| crystal | symmetry | case | functional | remark | net magnetic moment μ [Bohr magnetons per atom] | experimental value |
|---|---|---|---|---|---|---|
| NiRhF6 | R-3 | on the lattice of ZnRhF6 | WC | - | 0.35 | - |
| CrCl$_{3}$ | #167 | constrained to the MoCl$_{3}$ lattice | LDA+U+SOC | - | 0.00 | unstrained CrCl3 (rhombohedral low-temperature phase, R-3): saturation moment per atom = 0.75 μB (in a saturating field, 2 K, magnetization) |
| TiVCo$_{2}$Sb$_{2}$ | #115 | - | BLYP | - | 0.17 | - |
| B2 NiMn | Pm-3m | +1.6% uniaxial strain along [110] | rSCAN | - | 2.39 | - |
| VCdI$_{4}$ | #12 | - | DFT (r2SCAN) | - | 0.50 | - |
| Mg$_{3}$Mn$_{3}$Se$_{4}$Te$_{2}$ | #156 | (0001) biaxial strain, ε = +2% | DFT (r2SCAN) | not the ground state | 1.25 | - |
| CoC$_{2}$N$_{2}$S$_{2}$ | #12 | - | PBE0 | doubtful: the run may have ended in a false, metastable or unconverged electronic or spin state | 0.14 | - |
| Zr$_{2}$Nb$_{2}$CoIrSi$_{4}$ | #21 | - | PBEsol+SOC | - | 0.13 | - |